DFT results

crystal, symmetry, system, functional, remark, result, measured
rock-salt LaS, Fm-3m, +2% biaxial strain in the (001) plane, PBE, without LO-TO splitting, highest-frequency Γ mode without LO–TO splitting 256 cm-1, -
FeCoB2, Pmc21, +1.6% uniaxial strain along [001], PBE, -, electronic density of states near the Fermi level (within about 0.2 eV) 0.541 states/eV per atom; spin polarization ratio near the Fermi energy -59.61 %; largest local spin magnetic moment μ_spin 1.180 Bohr magnetons; total energy per atom referenced to zero strain 1.410 meV atom⁻¹; uniaxial stress σ (positive in tension) 3.791 GPa, -
zirconium titanate, P21, -, TPSS, doubtful, hole eff. mass (directional harmonic avg.) 3.545 m₀, -
In6Se7, P21/m, +1.6% biaxial strain in the (001) plane, r2SCAN, -, atomic volume 27 Å³/atom, unstrained In6Se7 (P21): volume = 25.55 Å³/atom (diffraction)
LiCr3O8, Pnnm, -, r2SCAN+rVV10, not the ground state; doubtful: it includes the strain energy of another functional's geometry, E_form -2.1 eV/atom, -
PtCu5Al2, R-3m, -, PET-OMAD-S (machine-learned potential), -, atomic volume 12 Å³/atom, -
BaScGeH, P3m1, on the lattice of BaAlGeH, PBEsol, doubtful, total (electronic + ionic) dielectric constant 19, -
In2GeSiO7, Cm, +2% uniaxial strain along [010], SevenNet-l3i5 (machine-learned potential), -, atomic volume 13 Å³/atom, -
zincblende mercury(II) selenide, -, +0.75% biaxial strain in the (001) plane, PET-OMAD-S (machine-learned potential), -, atomic volume 29 Å³/atom, unstrained HgSe (F-43m): volume = 28.07 Å³/atom (diffraction)
BaCoGe, P213, -, PBE, -, E_form -0.3 eV/atom, -
NaTaS3, R3m, at 2 GPa, GW (G0W0 from PBE), -, calculated minimum direct energy gap 2.350 eV, -
lithium hexafluorotitanate, P42/mnm, "-4.5% biaxial strain in the (001) plane, other dimensions held", HSE06, -, calculated band gap 6.7 eV, -
Ni2AgCuPd2, Amm2, -, r2SCAN, -, electronic density of states near the Fermi level (within about 0.2 eV) 0.825 states/eV per atom; spin polarization ratio near the Fermi energy -66.24 %; largest local spin magnetic moment μ_spin 0.755 Bohr magnetons, -
tin(IV) oxide, C2/m, -, PET-OMat-S (machine-learned potential), -, atomic volume 15 Å³/atom, SnO2 (P42/mnm): volume = 11.92 Å³/atom (diffraction)
LaPd2Ge2, I4/mmm, -, PBEsol, -, atomic volume 19 Å³/atom, -
Y6ScAlN8, P2/m, +1.5% uniaxial strain along [100], PBE, -, calculated band gap 0.2 eV, -